Computed values

compound, symmetry, theory, E_f [eV atom⁻¹], experiment
Cs₃VO₄ (caesium orthovanadate), Pnma, r2SCAN, -2.4, -
intermetallic BeZn₁₅, P6̄m2, r2SCAN+rVV10, 0.0, -
KAgF2, P63/mmc, r2SCAN, -2.0, -
intermetallic Pd₂CuAg, P4/mmm, r2SCAN+rVV10, -0.1, -
BiZn6IO12, R-3, r2SCAN+rVV10, -1.2, -
A15 Mo₃Ga, Pm3̄n, r2SCAN, -0.2, "formation enthalpy = -66.4 kJ/mol, or -0.172 eV/atom (powder, high-temperature direct synthesis calorimetry)"
lead palladium chromium oxide (Pb₇PdCr₈O₃₂), P1, r2SCAN, -1.7, -
Ti₅O₇N₂, C2/m, HSE06, -2.8, -
aluminum vanadium selenide (AlV₂Se₄), P2₁/m, r2SCAN+rVV10, -1.0, -
V₂O₅ (divanadium pentoxide), Pnnm, r2SCAN, -2.5, V2O5 (Pmmn): formation enthalpy = -1552 kJ/mol (298 K)
ordered Mg₀.₂₅Zn₀.₇₅Po, P4̄3m, r2SCAN+rVV10, -0.4, -
La2TaO5(OH), P21, HSE06, -3.0, -
Mg15O14, P4/mmm, r2SCAN, -2.8, -
Pt₂Sb₃Te, Pc, r2SCAN+rVV10, -0.5, -
lutetium germanide (LuGe₂), Cmcm, r2SCAN, -0.6, -
NaCa3Zr4N8, R-3m, r2SCAN, -1.6, -
intermetallic Mn₃Fe₉Sn₈, R3̄m, r2SCAN, 0.0, -
sodium lithium cadmium telluride (NaLiCdTe₂), Cmc2₁, r2SCAN+rVV10, -0.9, -
calcium iron carbide (CaFe₃C), Pm3̄m, r2SCAN, 0.4, -
BaSrBiInO₆, Pc, r2SCAN, -2.1, -
Cs₃Ga₆Ge₇As₄, F4̄3m, r2SCAN+rVV10, -0.3, -
lithium magnesium rhodium fluoride (LiMg₂RhF₈), P4̄2₁m, r2SCAN, -3.0, -
manganese nickel phosphide (MnNiP), Pnma, r2SCAN, -0.6, -
strontium yttrium sulfide (SrYS₂), P4/nmm, r2SCAN+rVV10, -2.3, -
indium zirconium sulfide (InZr₃S₆), R3̄, r2SCAN+rVV10, -1.6, -
lanthanum actinium nitride (LaAcN₂), Pmn2₁, r2SCAN+rVV10, -1.5, -
lithium lanthanum iron oxide (LiLa₂FeO₆), R3̄, r2SCAN+rVV10, -2.8, -
copper cadmium palladium sulfide (Cu₃CdPd₁₂S₇), R3m, r2SCAN, -0.3, -
Au3Ti8N6, P63/mmc, r2SCAN, -1.5, -
titanium osmium germanide (Ti₃Os₅Ge₂), R3̄m, r2SCAN, -0.5, -
lead platinum sulfide (PbPt₃₅S₃₆), Pmm2, r2SCANh, -0.6, -
intermetallic HgSnBi₂, Pmmn, r2SCAN+rVV10, 0.1, -